First-principles data

With DFT-PBE, we obtain for SnSi5C6 (P3m1) (+2.4% uniaxial strain along [0001], other dimensions held) a conduction-band effective mass of 0.44 m_e.
With DFT-PBE, we obtain for ScAlO3 (I4/mcm) a min. optical phonon freq. at Γ (imag. as negative) of -283.2 cm^-1.
With GW (G0W0 from PBEsol), we obtain for hafnium zirconium selenide (Hf$_{2}$ZrSe$_{6}$) (P-3m1, #164) (+1.6% biaxial strain in the (0001) plane) a theoretical band gap of 0.85 eV.
With DFT-PBEsol, we obtain for intermetallic CoGa$_{2}$ (P4/mmm, #123) (remark: without LO-TO splitting) a highest-frequency Γ mode without LO–TO splitting of 253 cm^-1.
Calculations on scandium nickel vanadium oxide (ScNi$_{2}$VO$_{6}$) (P2$_{1}$/m, #11) with DFT-r2SCAN yield a max. atomic spin moment m$_{s}$ of 1.650 μ_B.
With HSE06@PBE, we obtain for cubic boron arsenide (F-43m, #216) a theoretical band gap of 1.84 eV. When BAs (F-43m) is measured, the band gap is 1.83 eV (zincblende, single crystal, UV-Vis transmission).
Calculations on BVC$_{2}$ (R3m, #160) with DFT-r2SCAN (remark: doubtful: it includes the strain energy of another functional's geometry) yield a formation energy per atom of 0.32 eV per atom.
With PET-OMat-S (machine-learned potential), we obtain for Ag3Au3Sn2 (R-3m) a min. optical phonon freq. at Γ (imag. as negative) of 20.36 cm^-1.
Calculations on Au3Ga (Pm-3m) with DFT-PBE yield a formation energy per atom of -0.05 eV per atom.
With MACE-MPA-0 (machine-learned potential), we obtain for FeNiB (Fmmm) (-1.5% uniaxial strain along [001]) an atomic volume of 8.9 Å³ per atom.
Calculations on hafnium ruthenium silicide (HfRuSi) (F-43m, #216) with DFT-PBEsol (remark: without LO-TO splitting) yield a highest-frequency Γ mode without LO–TO splitting of 237 cm^-1.
Calculations on T1-phase sodium niobate (Cmcm, #63) (-1.5% biaxial strain in the (001) plane) with DFT-PBEsol yield a strain energy of 5.006 meV per atom and an avg. in-plane stress (+ = tension) of -4.253 GPa.
Calculations on CaCuO2 (P4/mmm) with PW91+U yield a density of states at the Fermi energy of 0.169 states/eV per atom and an average electron speed at the Fermi level of 6.947 10⁵ m/s.
Calculations on Na2CaSe2 (Ibam) with DFT (LDA) yield an atomic volume of 28.5 Å³ per atom.
With PET-OMat-S (machine-learned potential), we obtain for MoAl2 (I4/mmm) a min. optical phonon freq. at Γ (imag. as negative) of 242.0 cm^-1.
With revPBE, we obtain for CuAu-ordered In$_{0.5}$Ga$_{0.5}$P (+2% biaxial strain in the (001) plane) a theoretical band gap of 0.76 eV. Experiment gives unstrained In0.5Ga0.5P (alloy, F-43m) a band gap of 1.9 eV (295 K).
Calculations on 1T-palladium ditelluride with DFT-r2SCAN yield a density of electronic states g(E) within roughly 0.2 eV on either side of the Fermi level of 0.475 states/eV per atom.
Calculations on ordered In$_{0.125}$Ga$_{0.875}$P (P3m1, #156) (+3% biaxial strain in the (0001) plane) with GFN1-xTB (tight binding) yield an atomic volume of 23.9 Å³ per atom.
Calculations on LaNaOS (P4/nmm) with DFT-PBEsol yield a conduction-band effective mass of 0.46 m_e.
Calculations on ordered In$_{0.625}$Al$_{0.25}$Ga$_{0.125}$Se (C2, #5) with DFT-PBEsol yield a formation energy per atom of -0.52 eV per atom.
With DFT-r2SCAN, we obtain for a 2D sheet of ordered TiS$_{0.5}$Se$_{1.5}$ (-0.75% uniaxial strain in its plane, at right angles to a shortest lattice vector) a work function of 5.42 eV.
With DFT-PBEsol, we obtain for intermetallic Pt$_{3}$Al (Pm-3m, #221) (-1.5% uniaxial strain along [110]) an atomic volume of 14.4 Å³ per atom.
Calculations on CSi$_{5}$N$_{8}$ (I-4, #82) with DFT-PBE yield a conduction-band effective mass of 0.55 m_e.
Calculations on ordered Cu$_{3}$Sn$_{0.5}$Ge$_{0.5}$ (Pmm2, #25) with DFT-PBEsol yield a density ρ of 9.092 g/cm3, a mean nearest-neighbour (NN) spacing of 2.578 Å, an a-axis lattice constant of 4.202 Å, a lattice parameter b of 5.438 Å, a c-axis length of 4.576 Å and a ⟨d⟩ from the Ge site to its 12 NNs of 2.620 Å.